Simulation summary

Calculations on InNTi₂ (space group R3̄m) with HSE06 yield a volume of 14 Å³/atom.
In the lab, unstrained HgS (F-43m) shows a volume of 25.05 Å³/atom (diffraction). With optPBE-vdW, we obtain for metacinnabar (mercury(II) sulfide) (biaxially strained by +2% in the (001) plane) a volume of 28 Å³/atom.
With PET-OMat-S (machine-learned potential), we obtain for Cu₂Na₄PSb (space group Amm2) a volume of 22 Å³/atom.
With vdW-DF2, we obtain for Ca₂In₂S₅ (space group P3̄m1) (biaxially strained by +0.8% in the (0001) plane) a volume of 27 Å³/atom.
With PET-OMat-S (machine-learned potential), we obtain for AlCa₂CoO₅ (space group P1) (remark: not the ground state) a volume of 12 Å³/atom.
With PET-OMat-S (machine-learned potential), we obtain for As₂B₃Sb (space group Imm2) (biaxially strained by -1.2% in the (010) plane) a volume of 15 Å³/atom.
Calculations on BiCo₄In₄Sb₃ (space group P4̄3m) (uniaxial [110] strain of +1%) with r2SCAN+SOC yield a volume of 20 Å³/atom.
Calculations on Cr₇V (space group Pm3̄) with r²SCAN yield a volume of 12 Å³/atom.
With r2SCAN+rVV10, we obtain for MoWTe4 (space group P-6m2) (1 + 1 superlattice) a volume of 26 Å³/atom.
Experimentally, CaNiN (P42/mmc) has a volume of 14.98 Å³/atom (diffraction). Calculations on calcium nickel nitride (space group P4₂/mmc) with r2SCAN-L yield a volume of 15 Å³/atom.
Calculations on Ta2NbPt (space group P4/mmm) with r2SCAN-L yield a volume of 17 Å³/atom.
When Co3V2O8 (Cmce) is measured, the volume is 11.07 Å³/atom (diffraction). Calculations on cobalt(II) orthovanadate (space group P1̄) with r²SCAN yield a volume of 12 Å³/atom.